{"compound": "HfRh4Zn3", "space_group": "P4/mmm", "method": "r2SCAN", "(ρλ)_max (worst transport axis) [×10⁻¹⁶ Ω m²]": 16.3}
{"compound": "tetragonal PaKSe2S", "space_group": "No. 123", "method": "r2SCAN+rVV10 shifted to the HSE06 gap", "calculated optical absorption onset relative to E_g [eV]": 0.06, "E_onset (direct absorption, α = 10/μm) [eV]": 1.78, "direct-transition absorption coefficient α(589 nm) [per μm]": 30, "ideal solar cell efficiency for a 0.5 μm thick absorber with direct absorption only [%]": 28.6}
{"compound": "monoclinic La3Al2Sn4 intermetallic", "space_group": "No. 12", "method": "r2SCAN", "density of states at the Fermi energy including spin-orbit interaction [per eV per atom]": 0.52}
{"compound": "wurtzite indium phosphide", "space_group": "No. 186", "method": "HSE06", "calculated E_g [eV]": 1.48, "lab value": "InP (P63mc): band gap = 1.42 eV (nanostructure, 300 K, photoluminescence)"}
{"compound": "cubic scandium rhodium oxide Sc2Rh2O7", "space_group": "No. 227", "method": "r2SCAN", "unscreened free-carrier plasma energy ħω_p [eV]": 1.51, "lowest plasmon frequency [eV]": 11.35, "solar energy absorption of an opaque layer [%]": 77, "fraction of daylight transmitted by a 10-nm-thick film [%]": 83, "mean imaginary dielectric constant ε₂ due to interband transitions at wavelengths of 800 to 2500 nm": 4.6}
{"compound": "tetragonal Sc4MgRu5 intermetallic", "space_group": "No. 123", "system": "Mössbauer hyperfine parameters of 99Ru", "method": "r2SCAN", "average isomer shift relative to Ru metal [mm/s]": -0.18}
{"compound": "Ba2Pt5Cu5", "space_group": "Pmmm", "method": "r2SCAN", "Ba 5d partial density of states at the Fermi level per eV per Ba atom": 0.11, "Pt 5d partial density of states at the Fermi level per eV per Pt atom": 0.35, "Cu 3d partial density of states at the Fermi level per eV per Cu atom": 0.096}
{"compound": "Sr8Zn2In", "space_group": "C2/m", "method": "r2SCAN", "(ρλ)_max (worst transport axis) [×10⁻¹⁶ Ω m²]": 54.3, "spin polarization of the current [%]": -75}
{"compound": "monoclinic Ca5Ga4 intermetallic", "space_group": "No. 12", "method": "r2SCAN", "average Bader volume of Ca [Å3]": 16.9, "average Bader volume of Ga [Å3]": 40.3}
{"compound": "orthorhombic Y4PdAu3 intermetallic", "space_group": "No. 25", "method": "r2SCAN", "calculated band gap with SOC [eV]": 0.00}
{"compound": "Sn15Os3O14", "space_group": "Cm", "method": "r2SCAN", "valence-band separation E_v1 − E_v2 [eV]": 0.00}
{"compound": "HfNiCuAl", "space_group": "F-43m", "method": "r2SCAN", "N(E_F) [per eV per atom]": 0.38}
{"compound": "orthorhombic ZrTiMn intermetallic", "space_group": "No. 74", "method": "r2SCAN", "average Bader volume of Zr [Å3]": 18.3, "average Bader volume of Ti [Å3]": 15.3, "average Bader volume of Mn [Å3]": 21.1}
{"compound": "tetragonal TiV4Mo3 intermetallic", "space_group": "No. 123", "method": "r2SCAN", "average Ti Bader charge [e]": 0.98, "average V Bader charge [e]": 0.45, "average Mo Bader charge [e]": -0.92}
{"compound": "CaPt6Al12", "space_group": "R-3m", "method": "r2SCAN", "calcium electric field gradient (V_zz) [×10²¹ V/m²]": -1.94, "asymmetry parameter η of the Ca EFG tensor": 0.00, "magnitude of the Ca quadrupole coupling constant [MHz]": 1.91, "highest-frequency Ca NQR line [MHz]": 0.410}
{"compound": "Ti3Sn7O20", "space_group": "Cmmm", "method": "r2SCAN + spin-orbit coupling", "E_g (r2SCAN+SOC) [eV]": 2.38}
{"compound": "tetragonal Am2Be2GeO7", "space_group": "No. 113", "method": "r2SCAN", "formation enthalpy [eV atom⁻¹]": -2.84}
{"compound": "hexagonal SmZnSn intermetallic", "space_group": "No. 194", "method": "r2SCAN", "plasma energy ħω_p [eV]": 2.21, "Fermi velocity v_F (rms) [×10⁵ m/s]": 5.19, "electrical resistivity times electron MFP [×10⁻¹⁶ Ω m²]": 54.7, "lowest free-carrier plasma energy [eV]": 1.55, "maximum plasma frequency [eV]": 2.48, "electrical resistivity times electron mean free path (ρ·λ) for transport along the best axis [×10⁻¹⁶ Ω m²]": 44.7}
{"compound": "Y2Zn7Ga", "space_group": "P-4m2", "method": "r2SCAN", "average Y Bader charge [e]": 1.70, "average Zn Bader charge [e]": -0.43, "average Ga Bader charge [e]": -0.35}
{"compound": "La4In", "space_group": "I4/m", "method": "r2SCAN", "Im ε_inter at ħω = 3 eV": 8.7, "Im ε_inter at ħω = 5 eV": 4.3}
{"compound": "ZrAuZn", "space_group": "P63/mmc", "method": "r2SCAN", "C11 [GPa]": 254, "C12 [GPa]": 97.4, "C13 [GPa]": 86.5, "C33 [GPa]": 172, "C44 [GPa]": 30.9}
{"compound": "orthorhombic potassium tantalum oxide K3TaO4", "space_group": "No. 42", "method": "r2SCAN + spin-orbit coupling", "valence-band spin splitting [meV]": 0.00, "CB spin splitting [meV]": 0.00}
{"compound": "tetragonal MgAg2Ga intermetallic", "space_group": "No. 123", "method": "r2SCAN", "(ρλ)_max (worst transport axis) [×10⁻¹⁶ Ω m²]": 9.54}
{"compound": "monoclinic manganese rhodium selenide Mn2RhSe4", "space_group": "No. 8", "method": "r2SCAN", "remark": "metallic, and in good metals electrons carry most of the heat", "B/G": 2.17, "longitudinal wave velocity [km/s]": 3.92, "v_t [km/s]": 2.09, "average sound velocity [km/s]": 2.34, "Debye temp. [K]": 256, "κ_L,min [W m⁻¹ K⁻¹]": 0.61}